First-principles data

* monoclinic AlGe₅Li (space group C2): HSE calculated least direct gap 1.35 eV
* β-AlGaO₃: HSE calculated least direct gap 5.20 eV; vs expt.: AlGaO3 (alloy, R-3c): band gap 6.45 eV (film, XPS energy-loss onset)
* In2B3Se3 (space group P-1): HSE calculated least direct gap 1.53 eV
* NaLi3Be2F8 (space group Ima2): HSE calculated least direct gap 10.06 eV